ordered TlCl0.5Br0.5 (P4mm), cell parameters taken from Cs2ClBr by PBE → mean nearest-neighbour (NN) spacing 3.273 Å, d_avg (Tl site to first-shell neighbours) 3.956 Å
AgCuCoSn (Pmm2) by PET-OMat-S (machine-learned potential) → bulk modulus 106 GPa
indium monosulfide (I4/mcm) by PBE → mean atomic volume 26.4 Å^3/atom [observed: InS (Pnnm): volume 23.29 Å³/atom (diffraction)]
zinc blende indium arsenide (F-43m), (001) plane strained biaxially by -1% by GFN1-xTB (tight binding) → frequency of the lowest Γ-point optical mode (negative values denote imaginary frequencies) 229.9 cm-1
ordered Ga0.5Al0.5N (P3m1) by HSE06 → calculated band gap 4.23 eV
Sn2CGe (P3m1), at a pressure of 8 GPa by LDA → cell length a 3.366 Å, c-axis length 15.19 Å, density 7.178 g/cm^3, mean nearest-neighbour (NN) spacing 2.330 Å, d_avg (Sn site to first-shell neighbours) 2.337 Å
zirconium silicate (Cmmm), at a pressure of 12 GPa by PBEsol → frequency of the lowest Γ-point optical mode (negative values denote imaginary frequencies) 80.83 cm-1
CuNbO3 (R-3c) by vdW-DF-C09 → mean atomic volume 11.0 Å^3/atom [observed: CuNbO3 (C2/m): volume 13.54 Å³/atom (diffraction)]
wurtzite magnesium oxide (P6_3mc), (11-20)-plane biaxial strain: +3%, cell clamped out of plane by PBEsol → frequency of the lowest Γ-point optical mode (negative values denote imaginary frequencies) 183.2 cm-1
Ag4Rh2HgSi (R3m) by PET-OMAD-S (machine-learned potential) (remark: without LO-TO splitting) → highest optical phonon frequency at Γ 340 cm-1
InGaN2 (P3m1), at 2 GPa by PET-MAD-S 1.6 (machine-learned potential) → frequency of the lowest Γ-point optical mode (negative values denote imaginary frequencies) 110.4 cm-1
MnIr3 (Cmcm), (001) plane strained biaxially by +2% by SCAN → density of states within about 0.4 eV of the Fermi energy 0.884 states/eV per atom, largest single-site spin moment (m_max) 3.138 Bohr magnetons, E(ε) − E(0) 19.87 meV per atom, half-trace of the in-plane stress tensor (compression negative) 10.79 GPa
Sn2GeSi5 (Cm) by HSEsol (remark: doubtful: the gap is so narrow that the bands may be crossed or inverted) → calculated band gap 0.14 eV
Hf4SO7 (P1), under uniaxial strain of +2% in the [010] direction, other dimensions fixed by LDA (remark: doubtful) → hole effective mass (harmonic mean over directions) 1.579 m_0
WRu4Ir (Amm2), ε_[100] = -3.6%, uniaxial by PBEsol → density of states within about 0.2 eV of the Fermi energy 0.800 states/eV per atom, E(ε) − E(0) 32.94 meV per atom, longitudinal stress in uniaxial tension (+) or compression (−) -21.26 GPa
molybdenum diphosphide (C2/m) by PBEsol → density 6.106 g/cm^3, mean nearest-neighbour (NN) spacing 2.381 Å, cell length a 8.443 Å, unit-cell parameter b 3.128 Å, c-axis length 7.452 Å, cell angle beta (conventional cell) 119.2 deg [observed: c = 7.472 Å (X-ray diffraction, on the paper's own axes)]
sodium peroxide (P-62m), (11-20) plane strained biaxially by -0.8% by PBE → mean atomic volume 12.7 Å^3/atom [observed: unstrained NaO (P-62m): volume 12.40 Å³/atom (diffraction)]
Y6Cr2PtAu9 (R-3) by PBE → largest single-site spin moment (m_max) 3.560 Bohr magnetons
YNi2B2C (I4/mmm), -2% biaxial strain in the (001) plane by PBE → density of states within about 0.2 eV of the Fermi energy 0.498 states/eV per atom, E(ε) − E(0) 8.142 meV per atom, half-trace of the in-plane stress tensor (compression negative) -6.404 GPa
MoSeTe (R3m), (0001) plane strained biaxially by +1% by PBE+D3(BJ) → cell length a 3.424 Å, c-axis length 19.54 Å, density 7.597 g/cm^3, mean nearest-neighbour (NN) spacing 2.600 Å, shortest Te nearest-neighbour distance 2.709 Å, maximum first-shell bond length around tellurium 2.709 Å
In5NP3As (Imm2) by PBEsol → mean atomic volume 23.6 Å^3/atom
W3Ti2Si4 (C2/m), cell parameters taken from W3Zr2Si4 by r²SCAN → density of states within about 0.2 eV of the Fermi energy 0.537 states/eV per atom
Co6TiSiGe5 (P6mm) by MACE-MPA-0 (machine-learned potential) → frequency of the lowest Γ-point optical mode (negative values denote imaginary frequencies) -82.36 cm-1
tetragonal WSi2 (I4/mmm) by PBEsol → frequency of the lowest Γ-point optical mode (negative values denote imaginary frequencies) 263.6 cm-1